Within DFT-r2SCAN, hexagonal La3CoSiS7 [P6_3] (remark: without LO-TO splitting) is found to have an ω_max(Γ) of 557 cm⁻¹.
Within DFT-r2SCAN, monoclinic Sr2Cu2TeO6Br2 [P2_1/c] (remark: without LO-TO splitting) is found to have an ω_max(Γ) of 701 cm⁻¹.
Within r2SCAN+U, monoclinic Y2NiTiO6 [P2_1/c] (remark: without LO-TO splitting) is found to have an ω_max(Γ) of 699 cm⁻¹.
Within DFT-r2SCAN, Sr2Fe2OS2F2 [I4/mmm] (remark: without LO-TO splitting) is found to have an ω_max(Γ) of 474 cm⁻¹.
Within DFT-r2SCAN, trigonal BaBiAsO6 [P312] (remark: without LO-TO splitting) is found to have an ω_max(Γ) of 658 cm⁻¹.
Ti2Ni2InBi [I-42d] was studied in DFT-r2SCAN (remark: without LO-TO splitting), where its ω_max(Γ) equals 251 cm⁻¹.
Within r2SCAN+U, tavorite lithium nickel fluorosulfate (remark: without LO-TO splitting) is found to have an ω_max(Γ) of 1184 cm⁻¹.
Within DFT-r2SCAN, Ag2AlAsS4 [P1] (remark: without LO-TO splitting) is found to have an ω_max(Γ) of 503 cm⁻¹.
Within r2SCAN+rVV10, rhombohedral diantimony triselenide [R-3c] (remark: has imaginary modes; without LO-TO splitting) is found to have an ω_max(Γ) of 195 cm⁻¹. In experiments on Sb2Se3 (orthorhombic Pbnm, Pnma), the highest zone-centre phonon is 213.3 cm⁻¹ (single crystal, Raman spectroscopy).
Within DFT-r2SCAN, CuBF4 [P21/c] (remark: without LO-TO splitting) is found to have an ω_max(Γ) of 1146 cm⁻¹.
triclinic FeSc2VO6 [P1] was studied in r2SCAN+U (remark: without LO-TO splitting), where its ω_max(Γ) equals 672 cm⁻¹.
Within DFT-r2SCAN, BiZrSbO6 [P-31c] (remark: without LO-TO splitting) is found to have an ω_max(Γ) of 660 cm⁻¹.